Within r2SCAN+rVV10, F2 Hf1 N8 Y8 [No. 166] is found to have a volume per atom of 14 Å³ per atom.
Within r2SCAN meta-GGA, Al1 Ca1 Ga1 Si1 [No. 156] is found to have a volume per atom of 22 Å³ per atom.
Within r2SCAN meta-GGA, Fe1 O6 Sr2 Ti1 [No. 87] is found to have a volume per atom of 12 Å³ per atom.
Within r2SCAN meta-GGA, Cd1 Cu15 La1 O64 Sr39 [No. 5] is found to have a volume per atom of 14 Å³ per atom.
B1 Be1 Co1 Ni1 [No. 216] was studied in r2SCAN meta-GGA, where its volume per atom equals 8 Å³ per atom.
Within r2SCAN meta-GGA, Si2 Y1 [No. 131] is found to have a volume per atom of 19 Å³ per atom. In experiments on Si2 Y1 (P6/mmm), the volume is 17.53 Å³/atom (diffraction).
Within r2SCAN meta-GGA, Al3 Ga1 Mn1 Rh2 [No. 160] is found to have a volume per atom of 15 Å³ per atom.
SiC [Pm-3n] was studied in r2SCAN+rVV10, where its volume per atom equals 13 Å³ per atom. In the lab, SiC (R3m) shows a volume of 10.33 Å³/atom (diffraction).
Mn2 Si2 U1 [No. 139] was studied in r2SCAN meta-GGA, where its volume per atom equals 17 Å³ per atom. In experiments on it, the volume is 15.75 Å³/atom (diffraction).
Nb3 Se4 [No. 176] was studied in r2SCAN meta-GGA, where its volume per atom equals 22 Å³ per atom. As measured, it has a volume of 21.48 Å³/atom (diffraction).
Within r2SCAN meta-GGA, Al4 La3 O12 Sr1 [No. 229] is found to have a volume per atom of 11 Å³ per atom.
Within r2SCAN meta-GGA, As1 B1 O5 Pb1 [No. 144] is found to have a volume per atom of 13 Å³ per atom.
Within r2SCAN meta-GGA, Ba1 Mg2 N2 [No. 164] is found to have a volume per atom of 16 Å³ per atom.
Within r2SCAN+U, MgMnHfO4 [P4122] is found to have a volume per atom of 12 Å³ per atom.
B33 TiNi [Cmcm] was studied in r2SCAN meta-GGA, where its volume per atom equals 14 Å³ per atom. Measurements on TiNi (P21/m) find a volume of 13.73 Å³/atom (diffraction).
K1 Mo2 O5 [No. 10] was studied in r2SCAN meta-GGA, where its volume per atom equals 12 Å³ per atom.
LiTi2N3 [Immm] was studied in GGA-PBEsol, where its volume per atom equals 9 Å³ per atom.
Within r2SCAN meta-GGA, MgGa2SnP4 [I-4] is found to have a volume per atom of 22 Å³ per atom.
As1 B2 P1 [No. 26] was studied in r2SCAN meta-GGA, where its volume per atom equals 13 Å³ per atom.
Within r2SCAN+rVV10, La5Os2Si2Sb2O3Br [P4mm] is found to have a volume per atom of 22 Å³ per atom.
Within r2SCAN meta-GGA, Bi2 O3 [No. 5] is found to have a volume per atom of 18 Å³ per atom. In the lab, Bi2 O3 (P-421c) shows a volume of 16.91 Å³/atom (diffraction).
Ag1 O6 Ta1 Te1 [No. 149] was studied in r2SCAN meta-GGA, where its volume per atom equals 14 Å³ per atom.
Hf1 Hg2 Se2 [No. 164] was studied in r2SCAN+rVV10, where its volume per atom equals 27 Å³ per atom.
Within r2SCAN+U, Sc7W3O20 [P2/c] is found to have a volume per atom of 12 Å³ per atom.